DFT results

According to EAM (force field), W5Ta (space group Cmmm) (remark: without LO-TO splitting) has a top zone-centre optical mode of 230 cm⁻¹.

According to PET-MAD-S 1.6 (machine-learned potential), vanadium mononitride (space group P6<sub>3</sub>mc) (remark: without LO-TO splitting) has a top zone-centre optical mode of 584 cm⁻¹.

At the PET-MAD-S 1.6 (machine-learned potential) level, TiSiC<sub>2</sub> (space group P3m1) (remark: without LO-TO splitting) shows a top zone-centre optical mode of 873 cm⁻¹.

At the r²SCAN level, zincblende mercuric selenide (space group F-43m) (-2.4% biaxial strain in the (111) plane) (remark: without LO-TO splitting) shows a top zone-centre optical mode of 127 cm⁻¹. Experimentally, unstrained HgSe (F-43m) has a highest zone-centre phonon of 132 cm⁻¹ (far-infrared reflectivity).

According to WC, Ba2TiPbO6 (space group Fm-3m) (remark: without LO-TO splitting) has a top zone-centre optical mode of 740 cm⁻¹.

According to PET-OMAD-S+D3(BJ) (machine-learned potential), InAlP2 (space group P-4m2) (+0.5% uniaxial strain along [110]) (remark: without LO-TO splitting) has a top zone-centre optical mode of 426 cm⁻¹.

According to PET-OMAD-S (machine-learned potential), In2GaP2As (space group Imm2) (remark: without LO-TO splitting) has a top zone-centre optical mode of 328 cm⁻¹.

At the PBE+D3(BJ) level, CuAu-ordered In<sub>0.5</sub>Ga<sub>0.5</sub>P (remark: without LO-TO splitting) shows a top zone-centre optical mode of 339 cm⁻¹. Experiment gives In0.5Ga0.5P (alloy, F-43m) a highest zone-centre phonon of 372 cm⁻¹ (infrared transmission).

At the PET-OMat-S (machine-learned potential) level, SnGe3SSe2Te (space group Pmm2) (remark: without LO-TO splitting) shows a top zone-centre optical mode of 209 cm⁻¹.

According to PBEsol, hexagonal tantalum diboride (-0.75% biaxial strain in the (0001) plane) (remark: without LO-TO splitting) has a top zone-centre optical mode of 844 cm⁻¹.

According to PET-OMat-S (machine-learned potential), PdCuAl<sub>4</sub> (space group P4/mmm) (remark: without LO-TO splitting) has a top zone-centre optical mode of 335 cm⁻¹.

At the r²SCAN level, zirconium mononitride (space group P6<sub>3</sub>/mmc) (+1.6% biaxial strain in the (0001) plane) (remark: without LO-TO splitting) shows a top zone-centre optical mode of 620 cm⁻¹.